* strontium tin oxide (SrSnO<sub>3</sub>) [#74], +2.25% [010]/[100] shear strain: DD-RSH-CAM calculated band-gap energy 4.9 eV; vs observed: unstrained SrSnO3 (Pnma): band gap 3.9 eV (powder, 295 K, UV-Vis-NIR reflectance)
* Cu<sub>3</sub>AsTe<sub>2</sub>Se<sub>2</sub> [#5]: LDA calculated band-gap energy 0.0 eV
* Zn<sub>3</sub>CdMgS<sub>5</sub> [#160], -1% biaxial strain parallel to (0001): PBEsol atomic volume 21 Å³ per atom
* CuNa<sub>4</sub>RbO<sub>2</sub>Se [#123], lattice fixed to that of KNa<sub>4</sub>CuO<sub>2</sub>Se: PBEsol calculated minimum direct energy gap 1.619 eV
* BeBa<sub>2</sub>N<sub>2</sub> [#139], +1.5% [100] uniaxial strain, lateral dimensions fixed: r2SCAN (remark: without LO-TO splitting) highest phonon wavenumber at q = 0 (without LO–TO splitting) 1182 1/cm
* Rb<sub>4</sub>CsF<sub>5</sub> [#12]: r2SCAN ε(0) 7
* GaAgCd<sub>2</sub>Te<sub>4</sub> [#121], lattice fixed to that of Mg<sub>2</sub>AgGaTe<sub>4</sub>: r2SCAN calculated minimum direct energy gap 0.986 eV
* SnScSbTe<sub>4</sub> [#160], uniaxially strained by +2% along [0001]: HSE06 calculated minimum direct energy gap 0.744 eV